Li₂MgH₄ (lithium magnesium hydride) in Cmmm; r2SCAN meta-GGA; average H₂ desorption energy for complete release 1.28 eV per molecule; maximum mass loss as H₂ 9.55 %
(01-14)-oriented Ti₉O₂N₄ surface in P-3c1; r2SCAN meta-GGA; surface energy σ 2.31 J m⁻²
ordered Sb₂Te₁.₅Se₁.₅ in Cm; r2SCAN+rVV10; atomic volume 30.1 A^3/atom
Ca2ZrO4 in Pbam; derived from r2SCAN and from diffusion Monte Carlo on cohesion (with LDA's fixed nodes); E_coh/V (DMC) 0.493 eV/Å³
Ti₂VO₅ (titanium vanadium oxide) in Cmcm; r2SCAN+U; bulk modulus B 190 GPa
BaMgF4 in Cmc21; HSE06 hybrid DFT; calculated energy band gap 9.31 eV [experiment: optical gap = 9.5 eV (absorption onset from transmission and excitation spectra)]
CaZr₂Ir₂ intermetallic in I4/mmm, (1 0 5) facet; r2SCAN meta-GGA; work function 3.21 eV
Ca₂NiSi (calcium nickel silicide) in Amm2; r2SCAN meta-GGA (remark: the magnetic order is undecided); largest site-resolved magnetic moment 0.15 μ_B; spontaneous magnetization 0.00 T; magnitude of the spin polarization at the Fermi level 0.00 %; energy gain of the FM state over the most stable alternative spin configuration -1 meV per magnetic atom
(1 1 0)-oriented rutile IrO₂ surface; r2SCAN meta-GGA; work function 6.02 eV
Li₂CN₂ in I4/mmm; HSE06 under pressure (with r2SCAN's cells and pressures); HSE06 volume deformation potential of the minimum direct band gap -1.46 eV
MgV₂O₄ (magnesium vanadium oxide) in I4₁/a; r2SCAN+U; crystal density 4.22 g/cm³; formation energy ΔEcp relative to the most competing phases -32 meV atom⁻¹ [experiment: MgV2O4 (magnesiocoulsonite, spinel, Fd-3m): density = 4.31 g/cm³ (natural mineral)]
(1 1 0)-oriented ordered TiIn₀.₈Ga₀.₂ surface in P4/mmm; r2SCAN meta-GGA; surface energy σ 1.25 J m⁻²
Sr4Hf3O10 in I4/mmm; an optimally tuned hybrid (PBE-based); optimally tuned short-range exact-exchange fraction 27.1 %; WF spread Ω for the orbital used to tune the hybrid 1.32 Å²
Cs2PdH6 in Fm-3m; HSE06 hybrid DFT; calculated lowest direct bandgap 4.39 eV
franklinite (ZnFe₂O₄); r2SCAN+U; rigidity modulus 75 GPa; Young's modulus E 198 GPa [experiment: shear modulus = 62.5 GPa (single crystal, Hill average of ultrasonic elastic constants of Watanabe et al.)]
rock-salt SrO in Fm-3m; AFQMC on cohesion (against r2SCAN); auxiliary-field quantum Monte Carlo correction to the cohesive energy -0.07 eV per atom